When a neutral B antisite on the Ni site in Cr2NiB2 [No. 127] (40-atom supercell, referenced to the pure elements) is calculated with r²SCAN, the formation energy is 1.1 eV. We ran rev-vdW-DF2 on AlGeS3 [No. 162] and found that its volume is 20 Å³/atom. When a (11-20)-oriented GaB2P2Sb surface [No. 156] (5.4 Å thick) is calculated with PET-MAD-S 1.6 (machine-learned potential), the surface energy is 1.0 J/m2. When an ultrathin sheet of GeI2 (germanium diiodide) [No. 166] (number of layers: 2) is calculated with r²SCAN+rVV10, the electron effective mass is 0.23 m_e. When a (100)-oriented YAsO surface [No. 44] (5.9 Å thick) is calculated with SevenNet-l3i5 (machine-learned potential) (remark: doubtful: the cell's symmetry or starting geometry may have kept it from a lower structure), the surface energy is 1.0 J/m2. When Fe2Al3 [I4/mmm] is calculated with GGA-PBEsol, the bulk modulus is 165 GPa. When Hf substituting for Nb in TiTa6Nb2 [P-3m1] (1 in 8) is calculated with GGA-PBEsol, the density of states within about 0.4 eV of the Fermi level is 1.387 states/eV per atom. When a neutral Ni vacancy in BaCa2LaNi [P4/mmm] (30-atom cell) is calculated with r²SCAN, the density of states within about 0.4 eV of the Fermi level is 0.940 states/eV per atom. When a sheet of In2S2Se [R-3m] (2 layers) is calculated with LDA (remark: doubtful: the cells may differ in a second way, such as a distortion that only some of them made, so their differences needn't come from the stated change), the calculated band gap is 0.8 eV. We ran HSE06 on Y4ZnC2Bi [P-6m2] and found that its calculated band gap is 0.0 eV. We ran PET-OMat-S (machine-learned potential) on substitutional Mn on the Sc site (site 2 of 3) in Sc3InN4 [No. 59] (1 in every 12 substituted) and found that its substitution energy is 4.0 eV. We ran GGA-PBEsol on Ir4Pt5 [No. 139] and found that its lowest optical phonon at the zone centre (negative if imaginary) is 99.78 cm⁻¹. We ran GGA-PBEsol on Heusler NbCo2Al [No. 225] and found that its density of states within about 0.4 eV of the Fermi level is 0.513 states/eV per atom and its largest spin moment on one atom is 1.014 μB. When it is measured, the ordered moment is 0.67 μB (for Co). When a (110)-oriented LiMgPdSn surface [No. 216] (9.1 Å thick) is calculated with GGA-PBEsol, the work function is 3.7 eV. When NbPtS2Se2 [No. 6] is calculated with r²SCAN+D3(BJ), the lattice constant a is 5.929 Å, the lattice constant b is 3.515 Å, the lattice constant c is 5.935 Å, the density is 6.849 g/cm³, the mean distance to the nearest neighbour is 2.457 Å and the β of the conventional cell is 91.04 °. When an ultrathin sheet of W2S3Se [No. 11] (number of layers: 2) is calculated with rev-vdW-DF2, the ionization potential is 5.1 eV.